Q: What does GGA-PBEsol give for Ti₂Mo₂CN (space group Imm2)?
A: The E_f is -0.68 eV atom⁻¹.

Q: What does r²SCAN give for CrCu₃ (space group Fm-3m) (remark: not the ground state)?
A: The E_f is 0.19 eV atom⁻¹.

Q: What does HSE give for palmierite-type Ba₃V₂O₈ (uniaxially strained by +1.5% along [1-100], zero transverse strain)?
A: The theoretical direct gap E_g,dir is 5.527 eV.
Measurements on unstrained Ba3V2O8 (R-3m) find an optical gap of 3.57 eV (powder, diffuse reflectance edge).

Task: estimate the GGA-PBEsol result for RbAgAlF₆ (space group C2) (using the RbAgGaF₆ cell parameters).
Answer: lowest optical phonon frequency at Γ (imaginary shown as negative) 40.71 cm^-1

Q: What does r²SCAN give for Be₂Al₂Si₂P₅N (space group P1) (-3.6% uniaxial strain parallel to [100])?
A: The lowest optical phonon frequency at Γ (imaginary shown as negative) is 130.2 cm^-1.

Task: estimate the rVV10 result for TeO₂ (space group P4₂/mbc).
Answer: maximum zone-centre vibrational frequency of the computational cell 742.6 cm^-1

Q: What does r²SCAN+rVV10 give for Pb₂ZnO₂Cl₂ (space group C2/m)?
A: The average distance d_avg from Cl to the 2 nearest atoms is 2.685 angstrom.

Task: estimate the HISS+SOC result for HfNbMo₂ (space group P4/mmm).
Answer: density of electronic states g(E) within roughly 0.2 eV on either side of the Fermi level 0.901 states/eV per atom and mean magnitude of the group velocity on the Fermi surface 5.115 10⁵ m/s

Q: What does HSE give for KLi₂P (space group Pmmn)?
A: The cell volume per atom is 21.5 A^3/atom.

Task: estimate the PET-OMAD-S (machine-learned potential) result for LaMo₂Si₂C (space group P4/mmm).
Answer: cell volume per atom 16.0 A^3/atom

Task: estimate the AM05 result for RhPt2Al4 (space group R-3m).
Answer: E_f -1.02 eV atom⁻¹

Q: What does GGA-PBEsol give for Cu₂Ga₂Se₃Te (space group C2)?
A: The cell volume per atom is 22.7 A^3/atom.

Task: estimate the GGA-PBEsol result for HfTiCu₄In₂ (space group P4/mmm).
Answer: E_f -0.17 eV atom⁻¹

Task: estimate the HSE result for Rb₂Mg₂AsSb (space group P4mm).
Answer: theoretical direct gap E_g,dir 1.666 eV

Task: estimate the WC result for GeSi₃ (space group P3m1) ((0001) in-plane biaxial strain of +1.2%).
Answer: cell volume per atom 21.1 A^3/atom

Q: What does r²SCAN give for RbGaH4 (space group F-43m)?
A: The theoretical E_gap is 5.17 eV.